[PET-OMAD-S (machine-learned potential)] cubic AlIrOsZr (F-43m): speed of sound (longitudinal, polycrystalline) = 5.175 km/s, v_t (polycrystal) = 2.801 km/s, Debye temperature (elastic) = 373.9 K
[HSE06 hybrid DFT] orthorhombic NbBiO4 (Pbcn), cell parameters taken from BiVO4: calculated bandgap energy = 3.5 eV; vs measured: unstrained NbBiO4 (Pnna): band gap = 3.08 eV (powder, diffuse reflectance)
[r2SCAN meta-GGA] ZrPtPd2 (P4/mmm): V/N = 16 A^3/atom
[HSE06+D3(BJ)] NbWS4 (P2/m): N(E) within ~0.4 eV of E_F = 0.357 states/eV per atom, maximum phonon frequency at Γ (simulation cell) = 438.8 1/cm
[DFT (PBEsol)] Ti4Mo3Pt (Pmmm) (remark: without LO-TO splitting): highest-frequency Γ mode without LO–TO splitting = 276 1/cm
[DFT (PBEsol)] zircon-type YAsO4 (I4_1/amd): C44 = 62.08 GPa, maximum phonon frequency at Γ (simulation cell) = 863.0 1/cm, Poisson's ratio (Voigt–Reuss–Hill average) = 0.318, speed of sound (longitudinal, polycrystalline) = 6.637 km/s, v_t (polycrystal) = 3.430 km/s, Debye temperature (elastic) = 485.0 K
[HISS] monoclinic V3Ti2C4 (C2/m), at a pressure of 12 GPa: calculated bandgap energy = 0.0 eV
[PET-OMAD-S (machine-learned potential)] Mg3Zn3S5Se (P3m1) (remark: without LO-TO splitting): highest-frequency Γ mode without LO–TO splitting = 410 1/cm